Calculated properties

* Sr3Nb2HfO9 [P-3m1]: SevenNet-l3i5 (machine-learned potential) (remark: without LO-TO splitting) top zone-centre optical mode 771 cm-1
* double perovskite AgCs₂F₆In: PBEsol (remark: without LO-TO splitting) top zone-centre optical mode 472 cm-1
* hexagonal Ga₂SSe [#187], (0001) biaxial strain, ε = -1.5%: LDA (remark: without LO-TO splitting) top zone-centre optical mode 363 cm-1 [lab value: unstrained GaSe0.5S0.5 (alloy, layered hexagonal, P63/mmc): highest zone-centre phonon 340 cm⁻¹ (Raman spectroscopy)]
* hexagonal O₂Si [#182], (0001) biaxial strain, ε = -1.2%: SevenNet-0+D3(BJ) (machine-learned potential) (remark: without LO-TO splitting) top zone-centre optical mode 1232 cm-1 [lab value: unstrained O2Si (P42/mnm): highest zone-centre phonon 966.2 cm⁻¹ (Raman)]